Calculated properties

With hybrid DFT (HSE06), we obtain for PtZrS2Se2 in P2/m a computed band gap of 0.9 eV.
Calculations on LaScO3 in P3m1 (at 4.5 GPa) with DFT (PBEsol) yield a computed band gap of 3.6 eV. As measured, LaScO3 (Pnma) at ambient pressure has a band gap of 6.0 eV (onset of optical conductivity).